{"formula": "hexagonal CaNi4B", "sg": "P6/mmm", "case": "(11-23) surface, spin-unpolarized", "xc": "DFT (PBEsol)", "surface formation energy [J/m^2]": 2.10}
{"formula": "monoclinic In2Ga4O9", "sg": "C2/m", "xc": "TASK", "computed direct–fundamental bandgap difference (TASK) [eV]": 0.00}
{"formula": "tetragonal Y8V7MoO32", "sg": "I-4", "xc": "B3LYP", "computed energy gap [eV]": 1.87}
{"formula": "monoclinic WGa15Si8Te8", "sg": "C2", "xc": "r2SCAN+rVV10", "volume [Å3/atom]": 25.5}
{"formula": "orthorhombic SrNb2O6", "sg": "Pbcn", "xc": "HSE06 hybrid DFT", "computed lowest direct bandgap [eV]": 5.37, "computed band gap in the presence of spin-orbit coupling [eV]": 5.36, "lab value": "SrNb2O6 (P21/c): band gap 4.18 eV (powder, UV-vis diffuse reflectance absorption edge)"}
{"formula": "Cd2B2O5", "sg": "P-1", "xc": "an optimally tuned hybrid with spin-orbit coupling", "computed energy gap [eV]": 5.72}
{"formula": "K6Pb2O5", "sg": "P-1", "xc": "HSE06 hybrid DFT", "computed energy gap [eV]": 3.09}
{"formula": "hexagonal ScZr3", "sg": "P6_3/mmc", "xc": "r2SCAN meta-GGA", "ρ_calc [g/cm³]": 5.61, "energy above the convex hull of competing phases [meV/atom]": 7, "cohesive energy (E_coh) [eV/atom]": 5.28, "total density of states (TDOS) at EF [per eV per atom]": 0.70}
{"formula": "SbAs3Te6", "sg": "Cm", "xc": "DFT (PBEsol)", "bulk modulus K [GPa]": 29}
{"formula": "monoclinic Au6InAl2", "sg": "C2/c", "case": "(10-1) surface", "xc": "r2SCAN+rVV10", "surface formation energy [J/m^2]": 1.06}
{"formula": "Ca2Ga2O2Se3", "sg": "P-3m1", "xc": "PBE0", "total magnetic moment per atom [μ_B/atom]": 0.00}
{"formula": "monoclinic tridymite (SiO2)", "sg": "Cc", "case": "Na interstitial defect (Na(i))", "xc": "r2SCAN meta-GGA", "remark": "may include the filling of a band", "binding energy (BE) of one additional Na atom [eV]": -1.40, "voltage for inserting one sodium atom [V]": -1.40}
{"formula": "monoclinic Ta3W6Mo", "sg": "P2_1/m", "xc": "r2SCAN meta-GGA", "formation energy from the elements [eV/atom]": -0.10}
{"formula": "monoclinic NiSiO3", "sg": "C2/c", "xc": "r2SCAN+U, without spin-orbit coupling, at 300 K", "electron DOS mass [m_e]": 18.81, "valence-band DOS effective mass [m_e]": 4.27}
{"formula": "tetragonal CaYIn6", "sg": "P4/mmm", "xc": "r2SCAN meta-GGA", "formation energy from the elements [eV/atom]": -0.47}
{"formula": "monoclinic MgMnTi(PO4)3", "sg": "Cc", "case": "neutral missing Mn atom (VMn)", "xc": "r2SCAN+U", "total magnetic moment difference (cell with one vacancy minus perfect cell) [Bohr magnetons]": -7}